Computed values

When GaRh7Fe6 (No. 148) is calculated with DFT (r2SCAN), the volume is 13.4 Å³/atom.
We ran DFT (r2SCAN) on Ga2Fe6BC (No. 166) and found that its volume is 11.6 Å³/atom.
When CrTaN2 (P63/mmc) is calculated with DFT (r2SCAN), the volume is 9.8 Å³/atom.
We ran DFT (r2SCAN) on ReB2-type manganese diboride and found that its volume is 7.7 Å³/atom. Measurements on MnB2 (P6/mmm) find a volume of 7.92 Å³/atom (diffraction).
When RuTiPdO6 (No. 65) is calculated with DFT (r2SCAN), the volume is 10.6 Å³/atom.
We ran r2SCAN+rVV10 on Ir2Os4La3 (No. 164) and found that its volume is 19.0 Å³/atom.
We ran r2SCAN+U on Ti13Ca14H2O39 (No. 6) and found that its volume is 11.6 Å³/atom.
We ran HSEsol on Al2MgC2 (No. 137) and found that its volume is 12.0 Å³/atom. Measurements on Al2MgC2 (P-3m1) find a volume of 11.49 Å³/atom (298 K, diffraction).